| formula | symmetry | case | method | volume [Å³ per atom] | lab value |
|---|---|---|---|---|---|
| NiO | R-3m, no. 166 | - | rigid-ion Morse (force field) | 9.2 | NiO (Fm-3m): volume = 9.12 Å³/atom (diffraction) |
| CaLaScO4 | I4mm, no. 107 | - | DFT (PBEsol) | 14.4 | - |
| InBP2 | P-4m2, no. 115 | +4.5% biaxial strain parallel to (001) | PET-OMAD-S (machine-learned potential) | 18.4 | - |
| CaCd2 | P6/mmm | - | SevenNet-l3i5 (machine-learned potential) | 26.5 | - |
| Sm3GeNiS7 | P63 | - | DFT (PBE) | 21.3 | - |
| MgZn4S3Se2 | R3m, no. 160 | +2.4% axial strain in the [1-100] direction | PET-MAD-S 1.6 (machine-learned potential) | 21.7 | - |
| Li2TaNbO6 | C2, no. 5 | - | WC | 11.9 | - |
| SrTiO3 | P4mm | - | rigid-ion Morse (force field) | 12.1 | SrTiO3 (Pm-3m): volume = 11.85 Å³/atom (diffraction) |